First-principles data

r2SCAN predicts that chalcopyrite CuS2Tl has a volume of 22 Å³/atom. Measurements on CuS2Tl (I-42d) find a volume of 21.87 Å³/atom (diffraction).